Computed values

[PBE0@PBE] ordered W0.5Mo0.5Te2 (#187), ε_biax = -0.75% in the (0001) plane: calculated energy band gap = 1.8 eV
[DFT (PBE)] Y2PCl3 (#123), ε_biax = -4.5% in the (100) plane: cell volume per atom = 25 Å³ per atom
[DFT (PBE)] TlInCu2Co2 (#187): cell volume per atom = 15 Å³ per atom
[PET-OMat-S (machine-learned potential)] LiAgCl2 (#166): cell volume per atom = 20 Å³ per atom
[MACE-MPA-0 (machine-learned potential)] Ni4LaCsAs4 (#12): Hill-averaged shear modulus G_H = 22.65 GPa, modulus of elasticity (Hill average) = 61.02 GPa, Hill-averaged Poisson ratio = 0.347, v_L (polycrystal) = 3.778 km s⁻¹, polycrystalline transverse sound velocity = 1.828 km s⁻¹, Debye temperature (elastic) = 226.3 K
[DFT (PBEsol)] Ta2Nb3N5 (C2/m): ΔH_f = -1.2 eV/atom
[DFT (PBEsol)] Bi2MnCa (#119), uniaxial [100] strain of +4.5%, laterally clamped: ⟨d_NN⟩ = 3.042 angstrom, shortest bond length from Bi to its first coordination sphere = 2.782 angstrom, maximum first-shell Bi–neighbour separation r_max = 3.467 angstrom
[MACE-MPA-0 (machine-learned potential)] SnPbO3 (Amm2), on the lattice of SnGeO3 (remark: without LO-TO splitting): highest phonon wavenumber at q = 0 (without LO–TO splitting) = 732 cm⁻¹
[PBE+D3(BJ)] ordered Sn0.5Si0.5O2 (#65): cell volume per atom = 10 Å³ per atom
[PET-OMAD-S (machine-learned potential)] RuMo (#187), ε_biax = -1.2% in the (0001) plane: cell volume per atom = 14 Å³ per atom
[PET-OMat-S (machine-learned potential)] TiAl4C4 (#164), uniaxial [1-100] strain of +3%, laterally clamped: E_strain = 10.33 meV atom⁻¹, uniaxial stress (tension positive) = 9.459 GPa
[r2SCAN meta-GGA] InGaAlN3 (Cc) (remark: doubtful: it includes the strain energy of another functional's geometry): configurational energy relative to the ordered Cm structure containing 71% unlike pairs = -0.882 meV atom⁻¹
[revTPSS] NiFe3P4 (#6), under uniaxial strain of -1.5% in the [100] direction: cell volume per atom = 11 Å³ per atom
[DFT (PBE)] CuWO4 (P-1), -1% uniaxial strain along [010] (remark: doubtful): net magnetic moment μ = 0.2 μ_B/atom
[r²SCAN+rVV10] LaOBiTe2 (#129) (remark: without LO-TO splitting): highest phonon wavenumber at q = 0 (without LO–TO splitting) = 422 cm⁻¹
[r2SCAN meta-GGA] ordered Hg0.5Mg0.5S0.75Se0.25 (#156): average electron effective mass = 0.13 mₑ
[MACE-MPA-0 (machine-learned potential)] TiAl3 (titanium trialuminide) (#25): ΔH_f = -0.2 eV/atom; vs measured: TiAl3 (I4/mmm): formation enthalpy -145.6 kJ/mol, or -0.3773 eV/atom (300 K)
[DFT (PBE)] RuO2 (P42/mnm), at 4.5 GPa: cell volume per atom = 10 Å³ per atom; vs measured: RuO2 (P42/mnm) at ambient pressure: volume 10.46 Å³/atom (diffraction)
[HSE06@PBE] ordered HfGe0.5Si0.5O4 (#82), ε_biax = +1.6% in the (001) plane: calculated energy band gap = 6.4 eV
[r2SCAN meta-GGA] D022 tantalum trialuminide: cell volume per atom = 16 Å³ per atom; vs measured: volume 15.75 Å³/atom (293 K, diffraction)
[PBE+U] V3Na2O8 (#100): cell parameter a = 8.969 angstrom, length of lattice vector c = 5.142 angstrom
[SevenNet-0 (machine-learned potential)] Al4HfZrC5 (R3m), +2% biaxial strain in the (0001) plane: cell volume per atom = 12 Å³ per atom
[DFT (PBEsol)] HfC (hafnium carbide) (#186): calculated energy band gap = 0.7 eV
[DFT (PBEsol)] Al2Ga3InN6 (#8): shortest bond length from Ga to its first coordination sphere = 1.916 angstrom, maximum first-shell Ga–neighbour separation r_max = 1.982 angstrom